Calculated properties

Calculations on Ti2NiAl8 (P4/mmm, #123) with MACE-MPA-0 (machine-learned potential) (remark: without LO-TO splitting) yield a highest Γ-point phonon frequency of 354 cm-1.
With r2SCAN, we obtain for ZrAuZn4 (P6/mmm, #191) a mean atomic volume of 16.0 A^3/atom.
Calculations on ZrTiCu (Imma, #74) with HISS yield a computed VBM–CBM gap of 0.00 eV.
With HISS, we obtain for Pb4SnS4Se (R-3m, #166) ((0001) plane strained biaxially by -2%) a computed Eg (direct) of 0.546 eV, an energy difference ΔE with respect to the unstrained lattice of 6.243 meV/atom and a mean biaxial stress (tension positive) of -1.935 GPa.
With HSE06, we obtain for lutetium(III) selenide (R-3c, #167) an E_f of -2.04 eV atom⁻¹.
Calculations on HfZn3 (Pm-3m, #221) with HSE06 yield a lowest optical-branch frequency at the BZ center (negative for an imaginary mode) of 114.1 cm-1.
Calculations on SiGe (P-6m2, #187) ((0001) plane strained biaxially by +0.5%) with PBE0-1/3 yield a computed VBM–CBM gap of 2.04 eV. When Si0.5Ge0.5 (alloy, amorphous) is measured, the optical gap is 1.43 eV (film, hydrogenated a-Si,Ge:H, about 50 at.% Ge, magnetron sputtered, Tauc plot).
With PBEsol, we obtain for CrNi3Zn2 (P4/mmm, #123) (remark: without LO-TO splitting) a highest Γ-point phonon frequency of 301 cm-1.
Calculations on Y3S2 (R-3m) with HSE06 yield an elastic stiffness c33 of 129.4 GPa, an elastic stiffness c44 of 51.85 GPa, a ν (Hill average) of 0.249, a speed of sound (longitudinal, polycrystalline) of 5.494 km s⁻¹, a vt (polycrystal) of 3.176 km s⁻¹ and a θD from the mean sound velocity of 363.5 K.
With PBEsol, we obtain for Ba4PbTeSe4 (I4/m, #87) a B0 of 40 GPa.
With r2SCAN+rVV10, we obtain for Zr2SnS6 (C2/m) a computed VBM–CBM gap of 0.99 eV.
With HSE06, we obtain for Sr2CaAl3 (P4/mmm, #123) (remark: doubtful: it includes the strain energy of another functional's geometry) an E_f of -0.11 eV atom⁻¹.
Calculations on SnGe7Si4 (P3m1, #156) with r2SCAN (remark: without LO-TO splitting) yield a highest Γ-point phonon frequency of 393 cm-1.
With optPBE-vdW, we obtain for Hf3SeS5 (R3) a direction-averaged hole mass mh (harmonic mean) of 0.800 m_0.
With r2SCAN, we obtain for monoclinic hafnium oxide (P2_1/c, #14) (external pressure of 2 GPa) a mean atomic volume of 11.3 A^3/atom. Experiment gives HfO2 (P21/c) at ambient pressure a volume of 11.53 Å³/atom (diffraction).
Calculations on palladium diphosphide (C2/c, #15) (same cell size and shape as PdAs2) with HSE06 yield a computed Eg (direct) of 1.155 eV.
Calculations on IrRhZnGa (F-43m, #216) with vdW-DF2 yield a mean atomic volume of 15.2 A^3/atom.
Calculations on MgCd3S3Se (P3m1, #156) (external pressure of 2 GPa) with r2SCAN yield a lowest optical-branch frequency at the BZ center (negative for an imaginary mode) of 30.30 cm-1.
Calculations on α-cobalt (P6_3/mmc, #194) (uniaxially strained by +2% along [1-100]) with PET-OMat-S (machine-learned potential) yield a mean atomic volume of 10.9 A^3/atom. In the lab, unstrained Co (P63/mmc) shows a volume of 11.08 Å³/atom (diffraction).
With HSE06, we obtain for MgSrRh4 (F-43m) (remark: doubtful: it includes the strain energy of another functional's geometry) an E_f of -0.26 eV atom⁻¹.
Calculations on Ti2Pt2Ni2InAl (P-4m2, #115) (uniaxially strained by +1% along [001]) with SevenNet-0 (machine-learned potential) yield a lowest optical-branch frequency at the BZ center (negative for an imaginary mode) of -51.63 cm-1.
Calculations on AlCo2Ni (P4/mmm, #123) with HSE06 (remark: doubtful: it relaxed to a cell whose proportions differ from the given one's by over 8%) yield a net spin moment of 0.85 Bohr magnetons per atom.
With PBEsol, we obtain for Sc2SbBi (P6_3/mmc, #194) (+1.5% biaxial strain in (0001), no Poisson relaxation) a computed VBM–CBM gap of 0.00 eV.
With LDA, we obtain for Y2PSb (P4/mmm, #123) a density of states N(E) averaged over approximately EF ± 0.2 eV of 0.111 states/eV per atom, a shear modulus (VRH average) of 51.85 GPa, a Young's modulus E in the Hill approximation of 128.4 GPa, an elastic stiffness c11 of 146.5 GPa, an elastic stiffness c12 of 75.56 GPa and an elastic stiffness c13 of 21.99 GPa.